Simulation summary

crystal; space group; case; method; volume [Å³/atom]; observed
Cs3MnBr5; I4/mcm; -; GGA-PBE; 42.5; volume 39.83 Å³/atom (diffraction)
Bi2Hf5S13; R-3m; -; r2SCAN+rVV10; 23.3; -
V5Al2B4; Immm; -; r²SCAN; 10.6; -
BaMg3Se4; P-3m1; -; r²SCAN; 23.9; -
Sr2PbTeO6; C2/m; -; r²SCAN; 15.3; -
LaGeBr; P-3m1; -; r2SCAN+rVV10; 29.2; -
Ag2NiVS4; P-42c; -; r²SCAN; 23.5; -
CaBiF7; Pmmn; -; r²SCAN; 16.1; -
Heusler Co2MnGa; Fm-3m; -; r²SCAN; 11.4; -
(SOF2)(CSF4); P1; -; r2SCAN+D4; 15.9; -
SrCu2FeO4; P42/mmc; -; r2SCAN+U; 11.7; -
TiV2GeB4; P-6m2; -; r²SCAN; 9.7; -
LiMn3C; Pm-3m; -; r²SCAN; 13.0; -
LiFeAlSi; F-43m; no spin; r²SCAN; 11.4; -
Ba3MnFe2O9; P63mc; -; HSE; 12.7; -
Rb2CaSi4; P21/m; -; r²SCAN; 29.9; -
LuBC; Cmcm; -; r²SCAN; 11.9; -
Bi4Se3S3; P21/m; -; r2SCAN+rVV10; 26.6; -
Tl4PbO3; P3m1; -; r²SCAN; 23.0; -
MnCl2; P42/mnm; -; r2SCAN+U; 23.1; -
Ba4PbBiO8; P2/m; -; r²SCAN; 18.2; -
InF; P4/nmm; -; r²SCAN; 19.9; -
La3NiO6; P2/m; -; r2SCAN+U; 14.9; -
Pd6Sn2Si; P-62m; -; r²SCAN; 16.1; -